Calculated properties

DFT-LDA run on fluorite-type barium chloride, +1.5% strain along the [001] axis, no transverse cell relaxation (remark: doubtful) finished: electron effective mass = 0.85 m₀
PW91 run on ZrSi5C2Ge4 (Pm) (remark: doubtful) finished: average DOS within approximately ±0.4 eV of the Fermi level = 0.146 states/eV per atom
WC run on AgNaSe (P4/nmm) (remark: doubtful: so small a gap may close between the k-points) finished: computed VBM–CBM gap = 0.02 eV
HSE06@PBE run on pyrite-type ruthenium disulfide, uniaxial [111] strain of -4.5% finished: computed smallest valence-to-conduction band gap at the same k-point = 2.006 eV [measured: unstrained RuS2 (Pa-3): smallest direct gap = 1.85 eV]
DFT-LDA run on Ti3HfSi4 (Pmmn) finished: average DOS within approximately ±0.4 eV of the Fermi level = 0.580 states/eV per atom
DFT (PBE) run on RuO2 (I41/amd) finished: enthalpy of formation = -0.87 eV/atom [measured: RuO2 (P42/mnm): formation enthalpy = -313.5 kJ/mol (298.15 K, solid-electrolyte emf with measured heat capacities)]
HSE06 hybrid DFT run on scandium nitride (ScN) (F-43m), using the GaN cell parameters finished: computed VBM–CBM gap = 3.53 eV [measured: unstrained ScN (Fm-3m): band gap = 0.9 eV]
DFT (PBE) run on PtRb2S2 (Immm), uniaxial [100] strain of -3.6% finished: harmonic average of the effective mass of holes over crystal directions = 1.418 m₀, strain-induced change in total energy = 12.02 meV/atom, σ (uniaxial, tension positive) = -3.864 GPa